{"formula": "ThCuSbO", "sg": "P4/nmm", "xc": "DFT-PBEsol", "reflectance R at λ = 589 nm [%]": 48.63, "real part of the complex refractive index at 589 nm": 4.345, "imaginary refractive index (589 nm)": 2.294, "real part of the complex refractive index at 193 nm": 1.877, "imaginary refractive index (193 nm)": 2.088}
{"formula": "La2Zn5Ga3", "sg": "P-4m2", "xc": "DFT-PBEsol", "lowest ω_opt(Γ) (< 0 if imaginary) [cm^-1]": 53.81}
{"formula": "MoMnFeZn", "sg": "F-43m", "case": "on the lattice of MoMnFeAl", "xc": "r²SCAN+SOC", "remark": "doubtful", "magnetic moment [μB/atom]": 1.22}
{"formula": "Cd6InSb", "sg": "I4/mmm", "case": "at the lattice parameters of Au6InSb", "xc": "DFT (r2SCAN)", "remark": "doubtful", "mean density of states in a window of roughly ±0.2 eV centred on E_F [states/eV per atom]": 0.390}
{"formula": "CaLaNi4Ge4", "sg": "P4/mmm", "xc": "DFT-PBEsol", "formation enthalpy [eV atom⁻¹]": -0.65}
{"formula": "C10H18Br2N4S2Sn", "sg": "P-1", "case": "-1.2% strain applied along the [010] axis", "xc": "r²SCAN+D3(BJ)", "remark": "doubtful: the cell's symmetry or starting geometry may have kept it from a lower structure", "m_h* (harmonic average over directions) [m_0]": 3.427, "strain energy per atom [meV/atom]": 0.130}
{"formula": "Mg3ZnS4", "sg": "P-43m", "xc": "DFT-PBEsol", "V/N [Å³ per atom]": 21.6}
{"formula": "MgLa2C2", "sg": "I4/mmm", "xc": "OFR2", "reflectance R at λ = 589 nm [%]": 41.62, "real part of the complex refractive index at 589 nm": 2.469, "imaginary refractive index (589 nm)": 2.210, "real part of the complex refractive index at 193 nm": 1.750, "imaginary refractive index (193 nm)": 1.374}
{"formula": "Mn3Co5Ni2", "sg": "P3m1", "xc": "PET-OMat-S (machine-learned potential)", "elastic stiffness c44 [GPa]": 89.02, "Poisson's ratio (Voigt–Reuss–Hill average)": 0.178, "longitudinal sound velocity v_l (polycrystalline) [km s⁻¹]": 5.404, "transverse sound velocity v_t of the polycrystalline aggregate [km s⁻¹]": 3.381, "Debye characteristic temperature from elastic data [K]": 503.9}
{"formula": "PtRh3Al", "sg": "Imm2", "xc": "PBEsol+DMFT", "calculated band gap [eV]": 0.00}
{"formula": "La4Ti3O12", "sg": "R-3", "case": "-3% biaxial strain parallel to (11-20)", "xc": "DFT (r2SCAN)", "V/N [Å³ per atom]": 11.9, "experiment": "unstrained La4Ti3O12 (R-3): volume = 12.33 Å³/atom (diffraction)"}
{"formula": "ZnTe", "sg": "R3m", "xc": "DFT (r2SCAN)", "conduction-band effective mass [m_0]": 0.11, "experiment": "ZnTe (cubic, F-43m): electron mass = 0.122 m_e"}